Calculated properties

Compound	Symmetry	System	Theory	Remark	Result	experiment
trigonal Y₂H₆P₃F₃	P321, No. 150	neutral F vacancy, 42-atom simulation cell	GGA-PBE	-	net magnetic moment of the simulation cell (spin only) 1 Bohr magnetons; largest local spin magnetic moment μ_spin 0.061 Bohr magnetons	-
hcp Ge	-	(0001) surface plane, thickness t = 12.5 Å	LDA	-	E_vac − E_F 4.42 eV	Ge (cubic, Fd-3m): work function = 4.8 eV (300 K)
orthorhombic Li₄C₂PN₃	Amm2, No. 38	(110) surface plane, thickness t = 4.0 Å	HSE06@PBE	-	calculated band gap E_g 4.08 eV	-
trigonal CoAgAs₂	P3̄m1, No. 164	(112̄0) surface plane, thickness t = 7.6 Å	GGA-PBE	-	density of electronic states g(E) within roughly 0.2 eV on either side of the Fermi level 0.769 states/eV per atom	-
tetragonal NaLuO₂	I4₁/amd, No. 141	(001) surface plane, thickness t = 5.0 Å	HSE	-	VBM depth below vacuum 5.60 eV	-
clinocervantite (SbO₂)	-	-	SevenNet-0 (machine-learned potential)	-	cell volume per atom 13.7 Å³/atom	volume = 12.66 Å³/atom (diffraction)
monoclinic WMoS₂Se₂	Cm, No. 8	2D form, 2-layer-thick film	optB88-vdW	-	directionally averaged hole effective mass (harmonic mean) 1.205 m0	-
tetragonal Na₃Cl₂Br	I4/mmm, No. 139	(110) surface plane, thickness t = 8.6 Å	GGA-PBEsol	-	γ_surf 0.15 J/m²	-
monoclinic Au₃Ag₃In₂	P2, No. 3	neutral Ag-on-Au antisite (next to 6 Ag and 6 Au), 32-atom supercell, elemental reference states	GGA-PBEsol	-	ΔE_f -0.03 eV	-
cubic K₃Sb	Fm3̄m, No. 225	(110) surface plane, thickness t = 17.4 Å	LDA	doubtful: the cells may differ in a second way, such as a distortion that only some of them made, so their differences needn't come from the stated change	calculated band gap E_g 0.43 eV	K3Sb (cubic, Fm-3m): band gap = 1.4 eV (p-type photocathode)
orthorhombic CdMg₃SeTe₂S	Pmm2, No. 25	-	HSE06@PBE	-	calculated band gap E_g 2.27 eV	-
PbSnTe2	P4/mmm	(110) surface, 9.5 Å film	r²SCAN	-	γ_surf 0.25 J/m²	-
trigonal ZrSeTe	P3m1, No. 156	2D form, 4-layer-thick film	optB88-vdW	doubtful	E_vac − E_F 5.04 eV	-
PdNi	R-3m	Zn substituting for Ni, 1 in 16	GGA-PBEsol	-	density of electronic states g(E) within roughly 0.4 eV on either side of the Fermi level 1.405 states/eV per atom; spin polarization near E_F -58.38 %; largest local spin magnetic moment μ_spin 0.797 Bohr magnetons	-
InGa3As4	Cm	(010) surface, 8.3 Å film	GGA-PBEsol	doubtful: it includes the strain energy of another functional's geometry	γ_surf 0.55 J/m²	-
B2 NiAl	-	(101) surface plane, thickness t = 12.2 Å	LDA	-	E_vac − E_F 4.80 eV	NiAl (CsCl structure (B2), Pm-3m): work function = 4.81 eV ((110) face, photoemission low-energy cutoff)
tetragonal InLiO	P4/mmm, No. 123	(110) surface plane, thickness t = 6.2 Å	MACE-MPA-0 (machine-learned potential)	-	γ_surf 0.59 J/m²	-
Mo2S3Se	Pmn21	As substituting for S (site 3 of 3), 1 in 12	LDA	-	calculated largest spacing between adjacent energy levels near the Fermi level 0.468 eV; calculated gap between the highest occupied and lowest unoccupied levels 0.000 eV	Mo2S3Se (alloy, P63/mmc): optical gap = 1.79 eV (1 layer, photoluminescence)
CaF2-type NiSi₂	-	(111) surface plane, thickness t = 15.6 Å	GGA-PBE	doubtful: it includes the strain energy of another functional's geometry	γ_surf 0.99 J/m²	-
monoclinic Na₂Cu₂TeO₆	C2/m, No. 12	neutral Na vacancy, 33-atom simulation cell	r²SCAN	-	mean outward NN displacement Δr around the defect 0.053 angstrom; maximum host-atom displacement Δr_max 0.236 angstrom	-
α-WO₃	P4/nmm, No. 129	neutral W vacancy, supercell of 32 atoms, under tungsten-rich conditions	GGA-PBE	-	ΔE_f 18.35 eV	-
Y4P3N	Pm-3m	-	PET-OMat-S (machine-learned potential)	-	cell volume per atom 21.0 Å³/atom	-
tetragonal NaAlSi	P4/nmm, No. 129	Ga at the Si position, 1 of 8 replaced	revTPSS	-	density of electronic states g(E) within roughly 0.4 eV on either side of the Fermi level 0.183 states/eV per atom	-
InGaN2	Pmn21	(100) surface, 10.2 Å film	HSE06@PBE	-	calculated lowest direct band-gap energy E_dir 1.655 eV	In0.5Ga0.5N (alloy, wurtzite, P63mc): band gap = 1.75 eV (film, 295 K, optical absorption)